Pd<sub>3</sub>Ni<sub>4</sub>Ge<sub>4</sub>Si (Fmm2), Zn atom occupying a Pd lattice site (Zn<sub>Pd</sub>) (site 1 of 2), 1 out of 6 / DFT (PBEsol) / substitution energy 0.79 eV
MgTiNi<sub>2</sub>Bi<sub>2</sub> (R3m) / MACE-MPA-0 (machine-learned potential) (remark: without LO-TO splitting) / highest optical phonon frequency at Γ 204 1/cm
FeTaO<sub>4</sub> (P2<sub>1</sub>/c), neutral native O interstitial (O<sub>i</sub>), supercell size: 36 atoms / DFT (PBE) / total spin moment per cell 0.033 μ_B / max. atomic spin moment m<sub>s</sub> 3.793 μ_B
PbBr<sub>2</sub> (Pnma), freestanding sheet, 2-layer slab / r2SCAN+rVV10 / effective mass of electrons 0.32 mₑ
ScIn<sub>2</sub>GaO<sub>6</sub> (R3) / WC / average volume per atom 11.9 A^3/atom
C54 TiGe<sub>2</sub>(1 0 0) surface, 6.3 Å thick / PET-MAD-S 1.6 (machine-learned potential) / surface energy per unit area 1.60 J/m^2
Nb<sub>2</sub>CO(11-20) surface (P-6m2), 6.0 Å thick / DFT (PBE) / work function φ 3.95 eV
CuPt-ordered InGaP2 (R3m), (11-20) surface, 6.0 Å film / DFT (r2SCAN) / ionization potential 5.51 eV
In3AlN4 (P3m1), Si substituting for Al, 1 in 4 / DFT (PBE) / lattice parameter a 3.458 Å / c lattice constant 11.38 Å / average bond length at the dopant site (4 nearest neighbors) 1.876 Å / relative change in volume per atom 0.186 %
Y<sub>2</sub>Ge<sub>2</sub>O<sub>7</sub> (C2/m) / DFT (PBEsol) / E<sub>f</sub> -2.69 eV per atom
HfFeGe (P31m), neutral Ge-site vacancy (V<sub>Ge</sub>) (next to 3 Fe and 6 Hf), supercell size: 27 atoms / DFT (PBE) (remark: doubtful) / electronic DOS in a window of about ±0.4 eV centered on the Fermi energy 0.752 states/eV per atom / spin polarization around the Fermi energy -8.62 % / total spin moment per cell 1.768 μ_B / max. atomic spin moment m<sub>s</sub> 1.127 μ_B
MnP-type PdGe (Pnma) / LAK / calculated energy gap 0.00 eV
Ge3Si (P3m1), B substituting for Si (site 1 of 2), 1 in 8 / DFT (PBEsol) (remark: doubtful: it includes the strain energy of another functional's geometry) / substitution energy 0.91 eV
hcp Ag (P63/mmc) / EAM (force field) / average volume per atom 17.1 A^3/atom [experiment: volume = 17.81 Å³/atom (diffraction)]
Mg<sub>2</sub>HgZnO<sub>4</sub> (P4/mmm), neutral Mg-site vacancy (V<sub>Mg</sub>), supercell size: 32 atoms, reference: pure elements / DFT (r2SCAN) / formation energy E<sub>f</sub> 4.00 eV
TaNbN<sub>2</sub> (Pmma), neutral N-site vacancy (V<sub>N</sub>) (next to 2 Nb and 4 Ta), supercell size: 32 atoms, reference: pure elements / DFT (PBE) / formation energy E<sub>f</sub> 2.64 eV
CuS2 (Pa-3), (001) surface, 5.7 Å film / DFT (r2SCAN) / surface energy per unit area 0.33 J/m^2
ZnAl<sub>2</sub>O<sub>4</sub> spinel, neutral interstitial H (H<sub>i</sub>), supercell size: 28 atoms, reference: pure elements / MACE-MPA-0 (machine-learned potential) / formation energy E<sub>f</sub> 2.66 eV
InGaAlAs3 (P3m1) / rSCAN / calculated energy gap 0.59 eV
CdI2-type HfS<sub>2</sub>, freestanding sheet, 4-layer slab / HSE06@PBE / calculated minimum direct band gap 2.882 eV
rhombohedral TiAlO3 (R3c) / MACE-MPA-0 (machine-learned potential) / average volume per atom 9.6 A^3/atom
TaW<sub>6</sub> (C2/m) / DFT (PBE) (remark: doubtful: it includes the strain energy of another functional's geometry) / E<sub>f</sub> -0.04 eV per atom
HfZr<sub>3</sub>O<sub>8</sub> (I-42m) / PET-OMAD-S (machine-learned potential) / formation energy referenced to the P42/nmc phases of HfO<sub>2</sub> and ZrO<sub>2</sub> 0.308 meV atom⁻¹
MgCdSeS (Cm) / PET-OMAD-S (machine-learned potential) / bulk elastic modulus 52 GPa
W<sub>2</sub>MoS<sub>3</sub>Se<sub>3</sub> (Cm) / MACE-MPA-0+D3(BJ) (machine-learned potential) / E<sub>f</sub> -0.79 eV per atom
moganite (SiO2) (C2/c), (001) surface, 10.3 Å film / DFT (r2SCAN) / surface energy per unit area 2.38 J/m^2 [experiment: SiO2 (phase not stated): mean surface energy = 0.307 J/m² (silica)]
YScSi<sub>2</sub>O<sub>7</sub> (C2), neutral interstitial Li (Li<sub>i</sub>), supercell size: 33 atoms / DFT (LDA) / largest host-atom relaxation distance 0.369 Å
WVS2Se2 (P3m1), substitutional arsenic impurity at the sulfur site (As_{S}) (next to 3 W), 12.5% As / PBE+D3(BJ) / electronic DOS in a window of about ±0.4 eV centered on the Fermi energy 0.428 states/eV per atom / spin polarization around the Fermi energy -18.94 % / total spin moment per cell 3.024 μ_B / max. atomic spin moment m<sub>s</sub> 0.648 μ_B
HfTiZr<sub>2</sub>O<sub>8</sub> (I-42m), neutral native O interstitial (O<sub>i</sub>), supercell size: 24 atoms / DFT (PBEsol) / calculated maximum bandgap in the neighbourhood of the Fermi energy 3.097 eV / calculated HOMO-LUMO energy gap ΔE<sub>HL</sub> 3.097 eV
AlGaMgO4 (R3m), (11-20) surface, 4.8 Å film / DFT (PBE) / EA 3.75 eV
FeRuZnGe (I4/mmm) / PET-OMat-S (machine-learned potential) (remark: doubtful: the cell and its end members may not have kept one structure) / formation energy referenced to the P4/mmm phases of Ru<sub>2</sub>ZnGe and Fe<sub>2</sub>ZnGe 6.470 meV atom⁻¹
LiCuAgTeS3I (P1) / DFT (PBE) / effective mass of electrons 0.39 mₑ